[r²SCAN] Mg2IrH7 (R-3m): calculated band gap = 4.34 eV
[r²SCAN] trigonal Zr₃Co₂RuSb₃ (P3m1, no. 156): calculated band gap = 0.00 eV
[DD-r²SCANH] tetragonal NaSiBO₄ (I4̄, no. 82): calculated band gap = 10.40 eV
[PBE] ThUGa6 (Fm-3m): calculated band gap = 0.00 eV
[r²SCAN] orthorhombic TmNi₂P₂ (Pnma, no. 62) (remark: 4f levels left out): calculated band gap = 0.00 eV
[HSE06] trigonal Cs₂LiCoH₆ (P3̄m1, no. 164): calculated band gap = 4.43 eV
[r²SCAN+rVV10] ArTl2ThN2 (R-3m): calculated band gap = 2.02 eV
[r²SCAN+rVV10] tetragonal Li₂Ce₄N₄S₃ (I4/mmm, no. 139): calculated band gap = 1.35 eV
[PBE] AlB2-type calcium diboride: calculated band gap = 0.00 eV
[HSE06] cubic Mg₈Os₃SnH₁₈ (Pm3̄m, no. 221): calculated band gap = 2.95 eV
[HSE06] cubic Ca₄SiP₄ (P4̄3n, no. 218): calculated band gap = 1.93 eV
[HSE06] hexagonal copper tantalum nitride (P6₃/mmc, no. 194): calculated band gap = 1.67 eV; vs measured: CuTaN2 (delafossite, R-3m): band gap = 1.5 eV (powder, diffuse reflectance)
[r²SCAN] orthorhombic Ni₁₂Sn₃Te₂ (Cmmm, no. 65): calculated band gap = 0.00 eV
[r²SCAN] SrPd2As2 (I4/mmm): calculated band gap = 0.00 eV; vs measured: band gap = 0 eV (a metal, no gap)
[HSE06] tetragonal YBiO₂Cl₂ (P4mm, no. 99): calculated band gap = 3.88 eV
[HSE06] GeO(SO4) (C2/c): calculated band gap = 5.56 eV
[r²SCAN+rVV10] orthorhombic Ba₃PtO (Pnma, no. 62): calculated band gap = 0.00 eV
[HSE06] tetragonal Zn₂Ga₂S₅ (P4̄, no. 81): calculated band gap = 3.35 eV
[HSE06+D3] orthorhombic Al₂SbAs (Pmc2₁, no. 26): calculated band gap = 1.56 eV
[r²SCAN+rVV10] LiHg2InTe4 (I-42m): calculated band gap = 0.82 eV
[HSE06] rhombohedral LaInTe₂ (R3̄m, no. 166): calculated band gap = 0.60 eV
[HSE06] HfZrO2(TeO3)2 (P21): calculated band gap = 4.97 eV
[HSE06] rhombohedral La₃SbS₃ (R3c, no. 161): calculated band gap = 0.97 eV
[PBEsol] orthorhombic IrZn₂ (Cmcm, no. 63): calculated band gap = 0.00 eV; vs measured: IrZn2 (phase not stated): band gap = 0 eV (a metal, no gap)